How well do first-principles methods describe C10Cl8 (P21/c)?

### Volume
| source | value | notes |
|---|---|---|
| r²SCAN+rVV10 | 17.13 Å³/atom | calculated |
| expt. | 17.48 Å³/atom | 100 K, diffraction |